| formula | symmetry | functional | volume [Å³ per atom] | lab value |
|---|---|---|---|---|
| Y-Ni-Zn compound Y₂Ni₈Zn₉ | R3̄m, #166 | r2SCAN meta-GGA | 14 | - |
| Pb2MgF6 | P21/c | HSE06 hybrid DFT | 14 | - |
| Rb2BaCl4 | I-42d | GGA-PBE | 33 | - |
| K₂MgFeF₆ (potassium magnesium iron fluoride) | P4/mmm, #123 | r2SCAN+U | 13 | - |
| AsHBr₂ | P2₁, #4 | r2SCAN+D4 | 25 | - |
| Gd2MgMnO6 | R-3 | r2SCAN+U+rVV10 | 11 | - |
| BaSe·2H₂O | P4mm, #99 | r2SCAN+rVV10 | 13 | - |
| Hf₁₀B₃Te₆ | R3̄m, #166 | r2SCAN+rVV10 | 21 | - |
| NaSnS2 | R-3m | r2SCAN+rVV10 | 22 | - |
| Cs₂PtSb₂ (cesium platinum antimonide) | Cmcm, #63 | HSEsol | 41 | - |
| laffittite (AgHgAsS₃) | - | GGA-PBE | 24 | volume = 21.86 Å³/atom (diffraction) |
| Gd₃Co₇Ir₂B₆ (gadolinium cobalt iridium boride) | Cmmm, #65 | r2SCAN meta-GGA | 11 | - |
| Li₂B₂H₇(BH₄) | P1, #1 | GGA-PBE | 9 | - |
| Fe2MoI6 | P-1 | r2SCAN+U+rVV10 | 34 | - |
| Y-Sn compound Y₃Sn | Pm3̄m, #221 | r2SCAN meta-GGA | 29 | - |
| Cs₆FeMo₂O₁₀ (cesium iron molybdenum oxide) | P1̄, #2 | r2SCAN+U | 26 | - |